When VO2F (space group Pnma) is calculated with r2SCAN and r2SCAN+rVV10, the εs is 11.7.
When Cu3TaTe3S (space group R3m) is calculated with r2SCAN+rVV10 and r2SCAN, the average LO phonon energy is 26 meV.
When ZnSc2O4 spinel (300 K) is calculated with DFT-r2SCAN, the phonon thermal conductivity (κph) is 15 W m⁻¹ K⁻¹, the kL (no isotope scattering) is 15 W m⁻¹ K⁻¹, the phonon thermal conductivity for a grain size of 100 nm is 7.9 W m⁻¹ K⁻¹, the thermal diffusivity α (lattice only) is 5.6 mm²/s, the constant-volume heat capacity is 2.70 MJ/(m³ K) and the heat-capacity-weighted relative anharmonic linewidth (% of phonon frequency) is 1.8.
When tungsten sulfoselenide (WSeS) (space group P-6m2) is calculated with HSE06+SOC, the intrinsic carrier concentration ni at T = 600 K is 5.4e+15 cm^-3 and the intrinsic carrier concentration ni at T = 900 K is 2.2e+17 cm^-3.
We ran r2SCAN+U on AgCo(SeO4)2 (space group C2/m) (remark: without LO-TO splitting) and found that its highest phonon wavenumber at q = 0 (without LO–TO splitting) is 878 cm⁻¹.
We ran DFT-r2SCAN on B2AsP (space group P-4m2) and found that its εs is 9.2.
When Y2Te4O11 (space group C2/c) (300 K) is calculated with DFT-r2SCAN, the 50% thermal conductivity accumulation frequency is 44 cm⁻¹ and the 90% thermal conductivity accumulation frequency is 145 cm⁻¹.
We ran DFT-r2SCAN on Bi2Ga4O9 (space group Pbam) (remark: has imaginary modes; without LO-TO splitting) and found that its highest phonon wavenumber at q = 0 (without LO–TO splitting) is 865 cm⁻¹. Experiment gives it a highest zone-centre phonon of 851 cm⁻¹ (powder, FTIR absorption peak).
When high-temperature barium metasilicate is calculated with DFT-r2SCAN, the highest LO frequency of the IR-active modes is 1080 cm⁻¹.
When ZnGa2Te2Se2 (space group C2) is calculated with r2SCAN and r2SCAN+rVV10, the ε∞ is 8.01, the ionic dielectric constant is 2.89, the refractive index (RI) is 2.83, the optical birefringence is 0.073, the below-gap reflectance is 0.228 and the electronic contribution to the polarizability is 31.6 Å³ per formula unit.
When SrFe2OS2 (space group Pmmn) is calculated with r2SCAN and HSE06, the highest LO frequency of the IR-active modes is 688 cm⁻¹.
We ran DFT-HSE06 on LaRuF6 (space group Fm-3m) and found that its ε∞ is 2.17, its refractive index (RI) is 1.47, its optical birefringence is 0.000, its below-gap reflectance is 0.037 and its electronic contribution to the polarizability is 10.8 Å³ per formula unit.
When Sn4TeS3 (space group Pm) is calculated with DFT-r2SCAN, the powder d_eff is 123 pm/V, the d_max for E(2ω) ∥ E(ω) is 206 pm/V and the Miller coefficient is 0.043 pm/V.
When valence-band holes in Mg(BF4)F (space group C2/c) is calculated with HSE06+SOC (remark: The holes are so heavy that they may hop rather than move in bands, which the calculation assumes), the Seebeck coefficient α for a doping density of 1e+18/cm³ at 600 K is 896 uV/K, the Seebeck coefficient α for a doping density of 1e+19/cm³ at 600 K is 698 uV/K, the Seebeck coefficient α for a doping density of 1e+20/cm³ at 600 K is 499 uV/K and the Seebeck coefficient α for a doping density of 1e+21/cm³ at 600 K is 300 uV/K.
When free carriers (electrons) in NiAs-type barium oxide is calculated with r2SCAN+SOC, the Seebeck coefficient α for a doping density of 1e+18/cm³ at 900 K is -674 uV/K, the Seebeck coefficient α for a doping density of 1e+19/cm³ at 900 K is -476 uV/K, the Seebeck coefficient α for a doping density of 1e+20/cm³ at 900 K is -282 uV/K and the Seebeck coefficient α for a doping density of 1e+21/cm³ at 900 K is -118 uV/K.
We ran r2SCAN+rVV10 on Ag2MgSnTe4 (space group I-4) and found that its 298 K rms displacement ⟨u_c²⟩^(1/2) of tellurium atoms is 0.149 Å and its square root of the mean-square displacement (MSD) of Te along an axis normal to c at 298 K is 0.143 Å.